Simulation summary

With MACE-MPA-0 (machine-learned potential), we obtain for Li<sub>5</sub>PO (space group P4/mmm, No. 123) a volume of 11 Å³/atom.
Calculations on Sr<sub>2</sub>ScBiO<sub>6</sub> (space group R-3, No. 148) with PBEsol (remark: doubtful) yield a hole mass (harmonic mean over directions) of 2.650 m_e.
Calculations on Li<sub>2</sub>AcInSe<sub>3</sub>S (space group Cm, No. 8) with PBEsol yield a mean electron mass of 0.49 m_e.
With r²SCAN, we obtain for ZrTaC (space group R3m) a lowest optical phonon at the zone centre (negative if imaginary) of 155.6 cm⁻¹.
Calculations on NaLaTe<sub>2</sub> (space group R3m, No. 160) with PET-MAD-S 1.6 (machine-learned potential) yield a bulk modulus of 29 GPa.
Calculations on NbAs2 (space group C2/m) with rev-vdW-DF2 yield a calculated band gap of 0.0 eV. When it is measured, the band gap is 0 eV (a metal, no gap).
With PBEsol, we obtain for NbNiCo<sub>4</sub> (space group F-43m, No. 216) (remark: without LO-TO splitting) a top optical phonon of 420 cm-1.
Calculations on CdBi<sub>2</sub>Te<sub>2</sub>Se<sub>2</sub> (space group C2, No. 5) with r²SCAN yield an energy of formation of -0.3 eV/atom.
Calculations on Sc3CuRh2Ga3 (space group P-62m) with PET-OMAD-S (machine-learned potential) (remark: without LO-TO splitting) yield a top optical phonon of 244 cm-1.
Calculations on In<sub>4</sub>SnO<sub>8</sub> (space group C2/m, No. 12) ([001] axis strained uniaxially by -1.6%) with r²SCAN yield a longest distance from Sn to its first shell of neighbours of 2.129 Å and a mean transverse strain of 0.866 %.
Calculations on KRbS (space group P6<sub>3</sub>/mmc, No. 194) with MACE-MPA-0 (machine-learned potential) yield an energy of formation of -0.9 eV/atom.
Calculations on La<sub>2</sub>Hf<sub>2</sub>O<sub>7</sub> (lanthanum hafnate) (space group C2/m, No. 12) with AM05 yield a mean electron mass of 0.54 m_e.